We ran PBE+D3(BJ) on ZrSn3S4Se4 in P3m1 (+1.2% biaxial strain in the (0001) plane) and found that its lattice constant a is 3.768 Å, its cell length c is 23.54 Å, its crystallographic density D_x is 5.113 g/cm3, its nearest-neighbor distance averaged over all atoms is 2.646 Å, its min. S–1NN distance is 2.608 Å and its longest S–neighbour distance in the first coordination sphere is 2.615 Å.

When unstrained ZnSe (cubic, F-43m) is measured, the density is 5.266 g/cm³ (300 K). When unstrained ZnSe (zinc blende, F-43m) is measured, a = 5.667 Å (300 K). We ran DFT-PBE on zinc-blende ZnSe in F-43m (+1% biaxial strain in the (111) plane) and found that its lattice constant a is 5.764 Å, its crystallographic density D_x is 5.009 g/cm3, its nearest-neighbor distance averaged over all atoms is 2.486 Å, its min. Zn–1NN distance is 2.486 Å, its longest Zn–neighbour distance in the first coordination sphere is 2.499 Å and its strain perpendicular to the (111) plane is -0.603 %.

We ran DFT-r2SCAN on orthorhombic CdHgTe2 in Pmc2_1, orthorhombic (uniaxially strained by +1.2% along [100]) and found that its lattice constant a is 4.698 Å, its b is 7.976 Å, its cell length c is 7.596 Å, its crystallographic density D_x is 6.629 g/cm3, its nearest-neighbor distance averaged over all atoms is 2.842 Å and its min. Cd–1NN distance is 2.840 Å.

When monoclinic GeSi2N4 in Pm, monoclinic (uniaxially strained by +1% along [010]) is calculated with DFT (LDA), the lattice constant a is 7.714 Å, the b is 2.986 Å, the cell length c is 7.724 Å, the crystallographic density D_x is 3.973 g/cm3, the nearest-neighbor distance averaged over all atoms is 1.750 Å and the min. Si–1NN distance is 1.716 Å.

In experiments on TlTe (I4/mcm), a = 12.953, c = 6.173 Å (diffraction) and the density is 8.42 g/cm³ (tetragonal). When TlTe in I4/mcm is calculated with DFT-r2SCAN, the lattice constant a is 13.20 Å, the cell length c is 6.179 Å, the crystallographic density D_x is 8.191 g/cm3 and the nearest-neighbor distance averaged over all atoms is 3.273 Å.

In the lab, unstrained ScAl3C3 (P63/mmc) shows a = 3.355, c = 16.776 Å. We ran DFT-r2SCAN on hexagonal ScAl3C3 in P6_3/mmc, hexagonal (ε_biax = +1.5% in the (0001) plane) and found that its lattice constant a is 3.396 Å, its cell length c is 16.62 Å, its crystallographic density D_x is 3.239 g/cm3, its nearest-neighbor distance averaged over all atoms is 2.076 Å, its min. C–1NN distance is 1.961 Å and its longest C–neighbour distance in the first coordination sphere is 2.082 Å.

We ran DFT-PBE on orthorhombic W2SO9 in Cmmm, orthorhombic (pressure: 6 GPa) and found that its lattice constant a is 7.200 Å, its b is 11.59 Å, its cell length c is 3.734 Å, its crystallographic density D_x is 5.797 g/cm3, its nearest-neighbor distance averaged over all atoms is 1.763 Å and its min. O–1NN distance is 1.601 Å.

We ran DFT-PBE on rhombohedral InAlNSb in R3m, rhombohedral and found that its lattice constant a is 3.944 Å, its cell length c is 19.84 Å, its crystallographic density D_x is 5.173 g/cm3 and its nearest-neighbor distance averaged over all atoms is 2.175 Å.

We ran DFT-PBE on Sr4BiNbO8 in C2/m and found that its lattice constant a is 13.51 Å, its b is 4.345 Å, its cell length c is 8.449 Å, its crystallographic density D_x is 5.532 g/cm3, its nearest-neighbor distance averaged over all atoms is 2.190 Å and its conventional unit cell angle β is 109.1 deg.

When tetragonal MnCoNi6 in P4/mmm, tetragonal (ε_biax = +4.5% in the (001) plane) is calculated with DFT-PBE, the lattice constant a is 3.704 Å, the cell length c is 6.748 Å, the crystallographic density D_x is 8.358 g/cm3, the nearest-neighbor distance averaged over all atoms is 2.490 Å, the min. Ni–1NN distance is 2.474 Å and the longest Ni–neighbour distance in the first coordination sphere is 2.619 Å.

When trigonal In2Ga4As5Sb in P3m1, trigonal (uniaxially strained by -1% along [11-20]) is calculated with DFT-r2SCAN, the lattice constant a is 4.160 Å, the cell length c is 20.59 Å, the crystallographic density D_x is 5.444 g/cm3, the nearest-neighbor distance averaged over all atoms is 2.519 Å, the min. In–1NN distance is 2.591 Å and the longest In–neighbour distance in the first coordination sphere is 2.717 Å.

When Zr2TaMoC4 in C2/m (+1.5% biaxial strain in the (100) plane) is calculated with DFT-r2SCAN, the lattice constant a is 10.61 Å, the b is 3.259 Å, the cell length c is 5.652 Å, the crystallographic density D_x is 8.758 g/cm3, the nearest-neighbor distance averaged over all atoms is 2.266 Å and the min. C–1NN distance is 2.242 Å.